DFT results

| Formula | Symmetry | Case | Method | Result | measured |
|---|---|---|---|---|---|
| B2 ScAg | Pm-3m | - | PET-OMat-S (machine-learned potential) | V/N 20.3 Å³/atom | volume 19.86 Å³/atom (diffraction) |
| AlIn$_{5}$P$_{2}$As$_{3}$Sb | No. 1 | - | DFT (r2SCAN) | lattice parameter a 6.997 angstrom; cell length b 7.375 angstrom; lattice constant c 7.376 angstrom; density 5.075 g cm⁻³; mean NN distance 2.537 angstrom; average nearest-neighbor distance around P (CN = 4) 2.554 angstrom | - |
| PdNiSi$_{2}$ | No. 31 | (100) face, film thickness 5.1 Å | DFT-PBE | surface formation energy 1.40 J/m² | - |
| PtNiSn$_{2}$ | No. 58 | - | SevenNet-l3i5 (machine-learned potential) | lowest q = 0 optical phonon frequency ν$_{opt}$ (minus sign if imaginary) 36.36 1/cm | - |
| SiO$_{2}$ | No. 9 | (010) face, film thickness 4.4 Å | DFT-PBE | theoretical direct gap E$_{g}$,dir 5.394 eV | bulk SiO2 (P42/mnm): optical gap 8.75 eV (single crystal, 290 K, optical absorption threshold) |
| rutile TiO$_{2}$ | - | vanadium atom occupying a titanium lattice site, site fraction 1/8 | LDA+U | maximum site-projected spin moment 0.959 μB | - |
| Sc$_{2}$In$_{2}$AlGaN$_{6}$ | No. 8 | - | DFT-PBEsol | electron band mass 0.18 m_0 | - |
| FeB-type HfSi | - | (010) face, film thickness 3.8 Å | DFT-PBE | surface formation energy 1.91 J/m² | - |